DFT results

DFT-HSE06 run on CaC2O5 (Fdd2, #43) finished: calculated minimum vertical gap between the valence and conduction bands = 7.21 eV
DFT-r2SCAN run on CoAsTe (Pbca, #61) finished: calculated minimum vertical gap between the valence and conduction bands = 0.23 eV
DFT-HSE06 run on Cu2SnS3 (Cc) finished: calculated minimum vertical gap between the valence and conduction bands = 0.57 eV
DFT-HSE06 run on Cs2CuAuF8 (Immm, #71) finished: calculated minimum vertical gap between the valence and conduction bands = 3.51 eV
PBE0 run on La(CO3)F (P-62m, #189) finished: calculated minimum vertical gap between the valence and conduction bands = 7.83 eV, volumetric mass density = 4.84 g/cc, E_compound − E_competing phases = -3 meV/atom
DFT-PBE run on LaYSc2O6 (P21/m, #11) finished: calculated minimum vertical gap between the valence and conduction bands = 4.06 eV
DFT-HSE06 run on K2AgCuO4 (Pmmm, #47) finished: calculated minimum vertical gap between the valence and conduction bands = 2.76 eV
DFT-PBE run on defect chalcopyrite HgIn2Se4 finished: calculated minimum vertical gap between the valence and conduction bands = 0.63 eV [expt.: band gap = 1.58 eV (experimental column of Table 2)]
DFT-HSE06 run on CaTe2O5 (P21/c, #14) finished: calculated minimum vertical gap between the valence and conduction bands = 4.82 eV
DFT-HSE06 run on FeMo(SO4)3 (R-3) finished: calculated minimum vertical gap between the valence and conduction bands = 1.45 eV, volumetric mass density = 3.17 g/cc
DFT-HSE06 run on NaVN2 (P4/nmm, #129) finished: calculated minimum vertical gap between the valence and conduction bands = 0.82 eV
DFT-HSE06 run on KNa2BN2 (I4/mmm) finished: calculated minimum vertical gap between the valence and conduction bands = 3.49 eV
DFT-HSE06 run on Cs3SrF5 (Amm2, #38) finished: calculated minimum vertical gap between the valence and conduction bands = 7.13 eV
HSE06+D3 run on Mg3Fe2O4(OH)4 (P-3m1, #164) finished: calculated minimum vertical gap between the valence and conduction bands = 3.57 eV, volumetric mass density = 3.40 g/cc
DFT-r2SCAN run on LiLa2VO6 (R-3, #148) finished: calculated minimum vertical gap between the valence and conduction bands = 2.33 eV
DFT-PBE run on Al2SiO4F2 (P21/m, #11) finished: calculated minimum vertical gap between the valence and conduction bands = 5.72 eV
DFT-HSE06 run on Cs4RaU3O12 (Im-3) finished: calculated minimum vertical gap between the valence and conduction bands = 4.02 eV
DFT-HSE06 run on ZnHfO3 (R3c, #161) finished: calculated minimum vertical gap between the valence and conduction bands = 5.38 eV
r2SCAN+U run on Ba3Fe2O6 (I4/mmm) finished: calculated minimum vertical gap between the valence and conduction bands = 2.13 eV
DFT-r2SCAN run on MnNbO4 (P-1) finished: calculated minimum vertical gap between the valence and conduction bands = 1.06 eV
DFT-HSE06 run on Ca2CoFeO6 (P-1, #2) finished: calculated minimum vertical gap between the valence and conduction bands = 1.53 eV, volumetric mass density = 4.59 g/cc
r2SCANh run on Sr2CuO2Br (R-3m, #166) finished: calculated minimum vertical gap between the valence and conduction bands = 3.83 eV, volumetric mass density = 4.37 g/cc, E_compound − E_competing phases = -14 meV/atom
DFT-HSE06 run on CsAsO3 (Pbcm, #57) finished: calculated minimum vertical gap between the valence and conduction bands = 5.16 eV
DFT-HSE06 run on NbIBr3 (Immm, #71) finished: calculated minimum vertical gap between the valence and conduction bands = 1.80 eV
DFT-r2SCAN run on Sr4Co2Fe2O11 (R-3m, #166) finished: calculated minimum vertical gap between the valence and conduction bands = 1.17 eV
r2SCAN+U run on K2Tl2V2O7 (C2/m) finished: calculated minimum vertical gap between the valence and conduction bands = 3.51 eV
DFT-HSE06 run on Mg2MnH7 (P-42m, #111) finished: calculated minimum vertical gap between the valence and conduction bands = 3.01 eV
DFT-HSE06 run on GeIrSe3 (R-3, #148) finished: calculated minimum vertical gap between the valence and conduction bands = 1.33 eV
DFT-HSE06 run on LiZnInP2 (P-4m2) finished: calculated minimum vertical gap between the valence and conduction bands = 1.73 eV
DFT-HSE06 run on BaNiC2 (Cmcm, #63) finished: calculated minimum vertical gap between the valence and conduction bands = 0.88 eV
DFT-HSE06 run on wurtzite MgS (P63mc, #186) finished: calculated minimum vertical gap between the valence and conduction bands = 4.57 eV
r2SCAN+rVV10 run on SrCa3S4 (Pm-3m, #221) finished: calculated minimum vertical gap between the valence and conduction bands = 2.76 eV